Simulation summary

Compound	Space group	Case	expt.	Theory	Remark	Result
tetragonal K₂PdCl₄ (potassium tetrachloropalladate)	P4/mmm	+1.5% biaxial strain in the (001) plane, other dimensions held	unstrained K2PdCl4 (P4/mmm): highest zone-centre phonon = 332 cm⁻¹ (powder, far-infrared spectrum)	GGA-PBEsol	without LO-TO splitting	ω_max(Γ) 333 cm-1
Ru2Ir5Co5	P3m1	-	-	PET-OMat-S (machine-learned potential)	without LO-TO splitting	ω_max(Γ) 270 cm-1
Li3SbTe4	Pmm2	-	-	GGA-PBE	-	average volume per atom 33 Å^3/atom
monoclinic TiSiO₄ (titanium orthosilicate)	P2	-3.6% uniaxial strain along [010], other dimensions held	-	r²SCAN	-	avg. NN distance rNN 1.676 Å; min. O–1NN distance 1.607 Å; maximum distance from O to its first-shell neighbors 1.818 Å
KHfAsCl2	P-6m2	-	-	GGA-PBE	-	mass density 3.937 g cm⁻³; avg. NN distance rNN 2.679 Å; lattice parameter a 4.523 Å; lattice parameter c 8.650 Å; average distance from the Hf site to its 5 nearest neighbors 2.583 Å
L12 Pd₃V	-	-	-	RPBE	not the ground state	N(E) within ~0.2 eV of EF 1.270 states/eV per atom; average vF 2.216 10⁵ m/s; electron spin polarization in an energy window around EF 84.76 %; largest atomic spin magnetic moment 1.437 μ_B
orthorhombic titanium platinum silicide TiPtSi	Pnma	+2.4% biaxial strain in the (100) plane, other dimensions held	-	r²SCAN	-	avg. NN distance rNN 2.516 Å; min. Ti–1NN distance 2.679 Å; maximum distance from Ti to its first-shell neighbors 3.374 Å
cubic Hf-Ag compound HfAg₃	Pm-3m	-	-	r2SCAN+rVV10	-	C44 45.80 GPa; ν_VRH 0.396; longitudinal wave velocity of the polycrystalline aggregate 3.727 km/s; vt (polycrystal) 1.549 km/s; Debye characteristic temperature from elastic data 198.0 K
cubic La-Tl compound La₃Tl	Pm-3m	-2.4% biaxial strain in the (001) plane	-	r²SCAN	-	mass density 8.104 g cm⁻³; avg. NN distance rNN 3.498 Å; min. Tl–1NN distance 3.498 Å; maximum distance from Tl to its first-shell neighbors 3.588 Å; strain component in the direction normal to (001) 2.579 %
PbO (lead monoxide)	-	2D sheet, +6% uniaxial strain in its plane, at right angles to a shortest lattice vector, other dimensions held	-	DFT-LDA	-	strain energy 12.84 meV atom⁻¹; in-plane uniaxial stress (+ tensile, − compressive) 1.725 N/m
tetragonal Y-Cu-Al compound YCu₄Al₈	I4/mmm	-1% biaxial strain in the (100) plane	-	GGA-PBE	doubtful	average in-plane stress (tensile positive) -1.959 GPa
tetragonal Li₂PdBr₄ (lithium tetrabromopalladate(II))	P4/mmm	-	-	GGA-PBE	-	average volume per atom 27 Å^3/atom